When AgAu2Zn (space group #65) is calculated with r2SCAN meta-GGA, the g(EF) is 0.26 per eV per atom.
When NaIn(CO3)2 (space group #148) is calculated with r2SCAN meta-GGA, the C–O nearest-neighbor distance is 1.28 Å, the In–O nearest-neighbor distance is 2.16 Å and the Na–O nearest-neighbor distance is 2.38 Å.
When ScRh6Sb4 (space group #187) is calculated with r2SCAN meta-GGA, the theoretical energy gap is 0.00 eV.
When Sc5Nb (space group #65) is calculated with r2SCAN meta-GGA, the L* is 78, the color coordinate a* is 0.00, the CIE b* is 4 and the CIE 1976 a,b chroma is 4.
We ran r2SCAN meta-GGA on Co2NbGa (space group P63/mmc) and found that its Co-site Vzz is -2.10 ×10²¹ V/m², its EFG asymmetry (Co) is 0.42, its magnitude of CQ(Co) is 21.3 MHz, its frequency of the uppermost Co NQR line is 4.49 MHz, its Nb-site Vzz is -4.94 ×10²¹ V/m² and its EFG asymmetry (Nb) is 0.19.
When Fr4Ag3F10 (space group #139) is calculated with r2SCAN meta-GGA, the Drude plasma frequency is 2.07 eV, the root-mean-square Fermi velocity is 3.82 ×10⁵ m/s, the ρ0 × λ is 46.0 ×10⁻¹⁶ Ω m², the minimum plasma frequency is 0.15 eV, the maximum plasma frequency is 2.54 eV and the resistivity–mean free path product along the best axis is 30.7 ×10⁻¹⁶ Ω m².
When Sc4GaS2 (space group Cmcm) is calculated with r2SCAN meta-GGA, the second-order elastic constant C11 is 150 GPa, the second-order elastic constant C12 is 73.5 GPa, the second-order elastic constant C13 is 46.0 GPa, the second-order elastic constant C22 is 131 GPa, the second-order elastic constant C23 is 67.6 GPa and the second-order elastic constant C33 is 160 GPa.
We ran r2SCAN meta-GGA on Y2Ag3SbSe6 (space group #12) and found that its second-order elastic constant C11 is 78.8 GPa, its second-order elastic constant C12 is 45.7 GPa, its second-order elastic constant C13 is 58.5 GPa, its second-order elastic constant C22 is 109 GPa, its second-order elastic constant C23 is 46.4 GPa and its second-order elastic constant C33 is 79.5 GPa.
When Fe2WGa (space group #225) is calculated with r2SCAN meta-GGA, the Fe–Ga nearest-neighbor distance is 2.56 Å and the Fe–W nearest-neighbor distance is 2.56 Å.
When CoV3Sb2(PO4)6 (space group #1) is calculated with r²SCAN+U, the energy above the convex hull is 62 meV atom⁻¹, the density ρ is 3.63 g/cc and the DFT+SOC formation energy is -2.279 eV/atom.
We ran r2SCAN meta-GGA on BaNi2Bi2 (space group #139) and found that its width of the photon-energy range with hyperbolic dispersion is 0.07 eV and its mean imaginary dielectric constant ε₂ due to interband transitions at wavelengths of 800 to 2500 nm is 24.
We ran r2SCAN meta-GGA on Ba2MgSi2O7 (space group P-421m) and found that its incompressibility is 90 GPa. Experiment gives Ba2MgSi2O7 (C2/c) a bulk modulus of 85 GPa (high-pressure synchrotron X-ray diffraction).
We ran r²SCAN+U on CsFeMo2O8 (space group #164) and found that its net spin moment is 0.00 Bohr magnetons per atom.
When Fr3Pt2O4 (space group #63) is calculated with r2SCAN meta-GGA, the effective mass of electrons is 7.50 m₀.
When La2Pd3InGe4 (space group P-4m2) is calculated with r2SCAN meta-GGA, the L* is 77, the color coordinate a* is -4, the CIE b* is 2 and the CIE 1976 a,b chroma is 4.
We ran r²SCAN+rVV10 on Cs2MgU2Te6 (space group #12) and found that its transport spin polarization Pt is 100 %.